Task: estimate the HSE result for LaY5PSb5 in Cm (remark: doubtful: it includes the strain energy of another functional's geometry).
Answer: ΔEf -1.46 eV atom⁻¹

Task: estimate the GGA-PBEsol result for a neutral Ge-on-Sn antisite in Sn2SiGeO8 in C2 (24-atom cell, from the pure elements).
Answer: E_f -0.89 eV

Q: What does GGA-PBEsol give for the (100) surface plane of HfSn2GeO8 in Cmmm, orthorhombic (t_film = 9.9 Å)?
A: The calculated band gap is 1.13 eV.

Q: What does BEEF-vdW give for neutral V_Ta (site 2 of 3) in Ta3CrAl2C2 in P3m1, trigonal (32 atoms/cell)?
A: The DOS within ~0.4 eV of EF is 0.476 states/eV per atom.

Q: What does SevenNet-l3i5 (machine-learned potential) give for a neutral Al-on-In antisite in MgInAl in P4/nmm (54-atom cell, from the pure elements)?
A: The E_f is 0.16 eV.

Q: What does r²SCAN give for a neutral Ag-on-Mg antisite in Ba3MgAg2 in P4/mmm (24-atom cell, from the pure elements) (remark: doubtful)?
A: The E_f is -0.12 eV.

Q: What does r²SCAN give for Sr2Ag3In6 in P-62m?
A: The ΔEf is -0.35 eV atom⁻¹.

Q: What does r2SCAN+D3(BJ) give for neutral Al_Se (site 3 of 8) in InGa2AlSe4 in P3m1, trigonal (48 atoms/cell)?
A: The mean outward relaxation of the nearest neighbours around the defect is 0.061 Å and the maximum displacement of a host atom from its unrelaxed position is 0.154 Å.

In the lab, Li2O (Fm-3m) shows a formation enthalpy of -598 kJ/mol (298 K, Kubaschewski thermochemical tables).
Task: estimate the MACE-MPA-0 (machine-learned potential) result for Li2O in Fm-3m.
Answer: ΔEf -1.91 eV atom⁻¹

Q: What does r2SCAN+SOC give for the (101) surface plane of PdZnIn4 in P4/mmm, tetragonal (t_film = 7.4 Å)?
A: The DOS within ~0.2 eV of EF is 0.469 states/eV per atom.

Q: What does SevenNet-0 (machine-learned potential) give for Nb4MoGe3 in I4/mcm, tetragonal?
A: The elastic stiffness constant C44 is 33.41 GPa, the ν_VRH is 0.386, the longitudinal sound velocity vl (polycrystalline) is 5.241 km s⁻¹, the isotropic aggregate VS is 2.257 km s⁻¹ and the Debye temperature (elastic) is 297.2 K.

Q: What does r²SCAN give for In2Ga6AsP3Sb4 in Fmm2?
A: The average volume per atom is 26.1 Å³/atom.

Q: What does r²SCAN give for As_Sn (site 1 of 4) in ordered Sn0.4Ge0.6 in Cm, monoclinic (1 in every 12 substituted)?
A: The length of lattice vector a is 7.391 Å, the unit-cell edge length b is 4.260 Å, the c-axis length is 17.63 Å, the ⟨dNN⟩ (dopant site, 4-fold coordination) is 2.600 Å and the per-atom volume change ΔV/V0 is -0.473 %.

Q: What does MVS give for the (010) surface plane of ScAlGe in Cmcm, orthorhombic (t_film = 19.6 Å)?
A: The DOS within ~0.2 eV of EF is 0.272 states/eV per atom.

Task: estimate the HSE result for a neutral In vacancy (site 6 of 6) in In6Al2N5P3 in Cm (32-atom cell).
Answer: DOS within ~0.4 eV of EF 0.278 states/eV per atom

Task: estimate the r²SCAN result for the (110) surface plane of PtPdTe4 in C2/m, monoclinic (t_film = 4.0 Å).
Answer: specific surface energy 0.50 J/m2

Task: estimate the r²SCAN result for BaCaScTaO6 in F-43m, cubic.
Answer: average volume per atom 13.5 Å³/atom

Q: What does HSE give for RhCo2Al3 in P4/mmm, tetragonal?
A: The total magnetic moment per atom is 0.19 μ_B/atom.

Task: estimate the SG4 result for neutral V_Nb (site 1 of 2) in ordered Ta0.25Nb0.75Mo in Pmmm, orthorhombic (32 atoms/cell).
Answer: DOS within ~0.4 eV of EF 0.821 states/eV per atom

Q: What does r²SCAN give for the (001) surface of VB in Pnma (6.4 Å film)?
A: The work function φ is 4.43 eV.

Q: What does GGA-PBEsol give for TiMoFe in Imma, orthorhombic?
A: The average volume per atom is 14.1 Å³/atom.

Task: estimate the r2SCAN+D3(BJ) result for Ta substituting for Zr in ZrSnPtS6 in P3m1 (1 in 4).
Answer: length of lattice vector a 3.592 Å, c-axis length 16.99 Å, ⟨dNN⟩ (dopant site, 6-fold coordination) 2.475 Å and per-atom volume change ΔV/V0 -1.292 %

Task: estimate the GGA-PBEsol result for As_Se (next to 4 La and 1 Se) in LaSe2 in C2/m, monoclinic (1 in every 16 substituted) (remark: doubtful: the cells may differ in a second way, such as a distortion that only some of them made, so their differences needn't come from the stated change).
Answer: substitution energy E_sub 1.69 eV

Task: estimate the HSEsol result for the (111) surface plane of Rb2ReCl6 in Fm-3m, cubic (t_film = 11.5 Å) (remark: not the ground state).
Answer: VBM depth below vacuum 6.52 eV